Computed values

| formula | symmetry | case | experimental value | functional | remark | result |
|---|---|---|---|---|---|---|
| tetragonal neodymium cuprate | I4/mmm | - | ordered moment 1.3 μB (for Nd, roughly, at 0.4 K, by neutron scattering, on a single crystal) | DFT-PBEsol | - | mean density of states in a window of roughly ±0.2 eV centred on EF 1.673 states/eV per atom; degree of spin polarisation around EF 95.52 %; highest spin magnetic moment among all atomic sites 2.721 μ_B |
| Ni2Ge | P63/mmc | at 5 GPa | - | DFT-r2SCAN | - | mean density of states in a window of roughly ±0.2 eV centred on EF 0.569 states/eV per atom |
| hexagonal zirconium(IV) sulfide | P6₃/mmc | - | - | DFT (LDA) | doubtful | mean density of states in a window of roughly ±0.2 eV centred on EF 0.236 states/eV per atom |
| HfZrSe₂Te₂ | - | 2D sheet | - | DFT-PBEsol | doubtful | mean density of states in a window of roughly ±0.2 eV centred on EF 0.143 states/eV per atom |
| hexagonal Ge₃C | P6₃mc | - | - | PBE+D2 | - | mean density of states in a window of roughly ±0.2 eV centred on EF 0.174 states/eV per atom |
| orthorhombic CdGa₂As₂ | Cmmm | at 4 GPa | - | DFT (LDA) | doubtful | mean density of states in a window of roughly ±0.2 eV centred on EF 0.381 states/eV per atom |
| tetrataenite (NiFe) | - | at 10 GPa | NiFe (alloy, Fm-3m) at ambient pressure: ordered moment 2.6 μB (for Fe, neutron diffuse scattering) | DFT-PBE | - | mean density of states in a window of roughly ±0.2 eV centred on EF 0.624 states/eV per atom; average Fermi velocity 4.678 10⁵ m/s; highest spin magnetic moment among all atomic sites 2.554 μ_B |
| tetragonal BVO | P4̄m2 | - | - | LAK | - | mean density of states in a window of roughly ±0.2 eV centred on EF 0.245 states/eV per atom |
| hexagonal Cr₆BSnSi | P6̄ | - | - | DFT-r2SCAN | - | mean density of states in a window of roughly ±0.2 eV centred on EF 0.792 states/eV per atom |
| NbSiC2 | R3m | - | - | TPSS | - | mean density of states in a window of roughly ±0.2 eV centred on EF 0.449 states/eV per atom; average Fermi velocity 3.417 10⁵ m/s |
| CsCl-type CoSi | Pm-3m | - | - | TPSS | - | mean density of states in a window of roughly ±0.2 eV centred on EF 0.726 states/eV per atom; degree of spin polarisation around EF -61.13 %; highest spin magnetic moment among all atomic sites 0.676 μ_B |
| cubic Li₂RhAl | F4̄3m | +3.6% uniaxial strain along [110], other dimensions held | - | DFT-PBE | - | mean density of states in a window of roughly ±0.2 eV centred on EF 0.344 states/eV per atom; average Fermi velocity 7.514 10⁵ m/s |
| rhombohedral Bi₂RuFeO₆ | R3 | - | - | WC | doubtful: the average over energy may be far from the value at the Fermi level itself, and can even change the other way | mean density of states in a window of roughly ±0.2 eV centred on EF 0.653 states/eV per atom; degree of spin polarisation around EF 23.72 % |
| hexagonal tantalum mononitride | P6₃mc | - | - | DFT-PBE | - | mean density of states in a window of roughly ±0.2 eV centred on EF 0.214 states/eV per atom |
| trigonal AuGaSe₂ | P3̄m1 | - | - | DFT-PBEsol | - | mean density of states in a window of roughly ±0.2 eV centred on EF 0.374 states/eV per atom; average Fermi velocity 6.084 10⁵ m/s |
| WReS2Se2 | P-6m2 | - | - | DFT-r2SCAN | - | mean density of states in a window of roughly ±0.2 eV centred on EF 0.377 states/eV per atom |